First-principles data

r2SCAN+D4 predicts that selenium-site chlorine in AgZn2GaSe4 [No. 121] (site fraction 1/16) (remark: doubtful: it includes the strain energy of another functional's geometry) has a substitution energy of 1.0 eV.

LDA+U predicts that strontium-site bismuth (12-fold site) in Ruddlesden–Popper Sr3Ti2O7 [No. 139] (site fraction 1/6) has a theoretical gap between filled and empty levels of 0.000 eV.

DFT-LDA gives copper-site mercury in ScCuSnS3 [No. 11] (site fraction 1/6) (remark: doubtful: it includes the strain energy of another functional's geometry) a substitution energy of 1.5 eV.

r²SCAN predicts that the (100) surface of Sr2MnTeO6 [I4/m] (11.2 Å film) (remark: not the ground state) has an ionization energy of 5.3 eV.

HSE predicts that CaIrP [No. 198] (remark: doubtful: it includes the strain energy of another functional's geometry) has a formation energy of -1.1 eV/atom.

r2SCAN+rVV10 predicts that Mg substituting for Zn (site 1 of 3) in Hg2Zn3Se3Te2 [Cm] (1 in 9) (remark: doubtful: it includes the strain energy of another functional's geometry) has a substitution energy of -0.9 eV.

GGA-PBEsol gives platinum-site manganese in L12 VPt3 (site fraction 1/24) (remark: doubtful) a substitution energy of -0.1 eV.

GGA-PBEsol predicts that cobalt-site nickel in MgTaRuCo [No. 216] (site fraction 1/8) has a density of states within about 0.4 eV of the Fermi level of 0.405 states/eV per atom.

GGA-PBEsol predicts that Rh4ScSn7 [No. 38] (large pair separation) has a density of states within about 0.4 eV of the Fermi level of 0.420 states/eV per atom and an interaction energy of the pair (negative for attraction) of 0.111 eV.

r²SCAN gives a neutral nickel-site vacancy (site 2 of 3) in MgNi2O4 [No. 12] (supercell size: 28 atoms, reference: pure elements) (remark: doubtful: the cell isn't fully relaxed) a formation energy of 4.0 eV.

HSE gives the LaVO4 (001) surface [No. 88] (8.9-Å-thick slab) a theoretical band gap of 4.6 eV. In experiments on LaVO4 (P21/c), the optical gap is 3.4 eV (roughly, from a Tauc plot that assumes an indirect gap, at room temperature, by diffuse reflectance, on a polycrystal).

r²SCAN gives the GdOCl (100) surface [No. 129] (5.8-Å-thick slab) a largest spin moment on one atom of 6.925 μB.

r²SCAN predicts that niobium-site molybdenum in Cr3Si-type Nb3Rh (site fraction 1/24) has a density of states within about 0.4 eV of the Fermi level of 0.853 states/eV per atom.

r²SCAN predicts that neutral selenium on the boron site in K2B2Se7 [No. 2] (supercell size: 44 atoms, reference: pure elements) has a formation energy of 2.5 eV.

GGA-PBEsol predicts that the Rh4Co (11-20) surface [No. 166] (6.6-Å-thick slab) has a surface energy of 2.8 J/m2.

r2SCAN+SOC gives the Ba3ZnN2O (110) surface [No. 123] (8.6-Å-thick slab) an electron affinity of 1.6 eV.

GGA-PBEsol predicts that Ti2WCo3Al2Ge [No. 6] has a mean distance from Ge to its 9 nearest neighbours of 2.510 Å and a mean distance from Al to its 9 nearest neighbours of 2.535 Å.

HSE predicts that silicon-site antimony (next to 3 Ge and 1 Si) in ordered Si0.5Ge0.5 [No. 38] (25% Sb doping, +1.5% biaxial strain in the (10-10) plane) has a theoretical widest gap near the Fermi level of 0.472 eV and a theoretical gap between filled and empty levels of 0.000 eV. In the lab, Si0.5Ge0.5 (alloy, amorphous) shows an optical gap of 1.45 eV (film, hydrogenated a-Si,Ge:H, about 50 at.% Ge, glow discharge, Tauc plot).

MS1 gives ordered Mg0.5Zn0.5Ge0.5Si0.5As2 [No. 82] a volume of 23 Å³/atom.

HSE gives a (100) film of BaPt4Si4 (about 13 Å thick (on the ordered crystal's own axes), with Pd for the outermost Pt) a density of states within about 0.2 eV of the Fermi level of 0.206 states/eV per atom.

GGA-PBEsol predicts that the IrNi5 (100) surface [No. 12] (15.0-Å-thick slab) has a theoretical band gap of 0.0 eV.

GGA-PBEsol gives La2YIn3Te6 [C2/m] a volume of 34 Å³/atom.

r2SCAN+D3(BJ) gives a 2D form of V2O5 [No. 14] (layer count 2) a mean distance to the nearest neighbour of 1.654 Å, a height between the outermost atoms of 7.515 Å and a mean spacing of the layers of 3.635 Å.

BEEF-vdW gives bismuth-site tin (site 2 of 2) in Bi3Se4 [No. 166] (site fraction 1/12) (remark: doubtful: it includes the strain energy of another functional's geometry) a substitution energy of -0.6 eV.

PET-OMAD-S (machine-learned potential) predicts that CuAsSe2 [No. 33] (remark: doubtful: it relaxed to a cell whose proportions differ from the given one's by over 8%) has a lowest optical phonon at the zone centre (negative if imaginary) of 39.62 cm⁻¹.

rev-vdW-DF2 gives a neutral zirconium-site vacancy in Zr3N [No. 167] (32 atoms/cell) a density of states within about 0.4 eV of the Fermi level of 0.856 states/eV per atom.

GGA-PBEsol predicts that the ScGeTaO6 (100) surface [No. 102] (7.0-Å-thick slab) has a surface energy of 1.1 J/m2.

HSE gives a neutral indium-site vacancy (6-fold site) in PtAu3In2 [No. 12] (36 atoms/cell) a density of states within about 0.4 eV of the Fermi level of 0.284 states/eV per atom.

GGA-PBEsol gives phosphorus-site carbon (next to 3 Al and 1 Ga) in ordered Ga2.5Al1.5N3P [No. 8] (site fraction 1/4) a density of states within about 0.4 eV of the Fermi level of 0.059 states/eV per atom.

BEEF-vdW gives aluminum-site cadmium in La2Ir4AlSn3 [No. 115] (site fraction 1/4) a density of states within about 0.4 eV of the Fermi level of 0.621 states/eV per atom.

HSE gives the CaRhNiSi2 (100) surface [No. 119] (5.9-Å-thick slab) a theoretical band gap of 0.0 eV.

HLE16 predicts that CrAlF6 [No. 148] has a mean electron effective mass of 3.01 m_e.